DFT results

- ordered Sn0.5Ge0.3Si0.2 (Cm): PET-MAD-S 1.6 (machine-learned potential) heat of formation 0.09 eV atom⁻¹
- ordered Sn0.125Si0.875C (P3m1): PBE+D3 heat of formation -0.03 eV atom⁻¹
- ordered ZnS0.5Se0.5 (P-4m2): AM05 bulk modulus B 68 GPa
- Rb2CrW5O18 (Cmmm): DFT-r2SCAN calculated k-mesh bandgap (can be wider than the actual bandgap, values under 0.1 eV given as 0) 0.00 eV
- brookite TiO2 (Pbca), -0.8% biaxial strain in the (010) plane: DFT-PBE atomic volume 10.9 A^3/atom; vs measured: unstrained TiO2 (Pbca): volume = 10.72 Å³/atom (diffraction)
- ordered In0.4Ga0.4Al0.2N (R3m), +2% uniaxial strain along [11-20]: DFT (LDA) calculated energy band gap 0.75 eV
- 2H-Ge, +2.4% uniaxial strain along [11-20], other dimensions held: GFN1-xTB (tight binding) lowest zone-center optical phonon frequency (negative if imaginary) 50.40 cm-1
- CuPt-ordered Ga0.5Al0.5As (R3m), at 1.5 GPa: MACE-MPA-0 (machine-learned potential) lowest zone-center optical phonon frequency (negative if imaginary) 71.28 cm-1
- Ga-I: DFT-PBE (remark: doubtful) mean Fermi velocity ⟨vF⟩ 7.245 10⁵ m/s
- ordered Zr0.5Ti0.5O2 (Pmma), -1.5% uniaxial strain along [010]: rigid-ion Morse (force field) E_strained − E_unstrained 3.479 meV per atom, tension-positive uniaxial stress -5.767 GPa
- NaAgTe (Pnma), at 8 GPa: DFT-r2SCAN a-axis lattice constant 7.284 Å, lattice parameter b 4.358 Å, c-axis lattice parameter 8.174 Å, mass density 6.617 g/cm3, mean nearest-neighbour distance 2.831 Å, avg. NN distance at the Te site (9 neighbors) 2.938 Å
- MnGeO4 (Cmmm): DFT-PBE (remark: not the ground state) GH 96.42 GPa, isotropic Young's modulus in the Voigt–Reuss–Hill (VRH) scheme 251.6 GPa, highest spin moment of any atom 2.697 μB, ν (Hill average) 0.305, longitudinal sound velocity vl (polycrystalline) 7.902 km/s, S-wave velocity of the polycrystalline material 4.188 km/s
- TiSeTe (P-3m1): PBE+D3(BJ) N(E) within ~0.2 eV of EF 0.477 states/eV per atom
- AlBN2 (P3m1), -1% uniaxial strain along [11-20]: HSEsol calculated minimum direct band gap 6.414 eV
- ordered Sc0.25Ga0.25Al0.5N (P-42m), -0.8% biaxial strain in the (001) plane: DFT-PBEsol calculated minimum direct band gap 3.420 eV
- Ti2TaNbRu4 (P4/mmm), +2% uniaxial strain along [110]: DFT-PBE atomic volume 15.4 A^3/atom
- rock-salt SrTe (Fm-3m): GW (G0W0@LDA) calculated minimum direct band gap 3.707 eV; vs measured: smallest direct gap = 3.6 eV (optical spectroscopy)
- Co3Ag3Sn2 (R-3m): DFT (LDA) (remark: doubtful: it includes the strain energy of another functional's geometry) heat of formation 0.17 eV atom⁻¹
- KLaZr2O6 (P4/mmm): DFT-PBE (remark: doubtful) c-axis lattice parameter 8.372 Å
- rhombohedral BaTiO3: DFT-HSE06 calculated minimum direct band gap 4.486 eV; vs measured: BaTiO3 (tetragonal, P4mm): smallest direct gap = 3.05 eV (single crystal, 298 K, from k^2 extrapolation, optical absorption edge)
- ordered Hf0.5Zr0.5Si0.75Ge0.25 (Pm), +2.4% biaxial strain in the (001) plane: DFT-PBE calculated energy band gap 0.00 eV
- alpha-cristobalite SiO2 (P41212), -2% uniaxial strain along [110]: non-SCC DFTB (tight binding) E_strained − E_unstrained 1.026 meV per atom, tension-positive uniaxial stress -1.207 GPa
- TaSi3C4 (P3m1): DFT-PBEsol mass density 5.770 g/cm3, mean nearest-neighbour distance 1.928 Å, a-axis lattice constant 3.138 Å, c-axis lattice parameter 21.14 Å, avg. NN distance at the Ta site (4 neighbors) 2.057 Å
- ordered Ba0.5Sr0.5HfPt2Bi2 (R3m): DFT-PBE (remark: doubtful: it includes the strain energy of another functional's geometry) heat of formation -0.71 eV atom⁻¹
- InAl5N6 (P3m1): HSE06@PBE calculated minimum direct band gap 2.521 eV
- ordered Sn0.5Ge0.5Te (Cm): PET-OMat-S (machine-learned potential) heat of formation -0.19 eV atom⁻¹
- KGeAsBr2 (P-6m2), at 1.5 GPa: DFT-r2SCAN N(E) within ~0.2 eV of EF 1.193 states/eV per atom
- AgAs2 (Pnnm): MACE-MPA-0 (machine-learned potential) (remark: doubtful: it relaxed to a cell whose proportions differ from the given one's by over 8%) heat of formation 0.14 eV atom⁻¹
- MgFeTe2 (P-4m2): revPBE (remark: not the ground state) heat of formation -0.26 eV atom⁻¹
- ordered Sn0.2Si0.8C (P3m1), +4.5% uniaxial strain along [11-20], other dimensions held: DFT-PBEsol (remark: without LO-TO splitting) highest phonon wavenumber at q = 0 (without LO–TO splitting) 886 cm-1
- ordered AlP0.25As0.75 (I-42m): DFT-PBE hole eff. mass (directional harmonic avg.) 0.257 m0, GH 41.53 GPa, isotropic Young's modulus in the Voigt–Reuss–Hill (VRH) scheme 104.3 GPa, elastic stiffness coefficient c11 109.0 GPa, elastic stiffness coefficient c12 51.93 GPa
- FePtPdNi (Pmm2), +3.6% biaxial strain in the (001) plane: DFT-PBE atomic volume 14.0 A^3/atom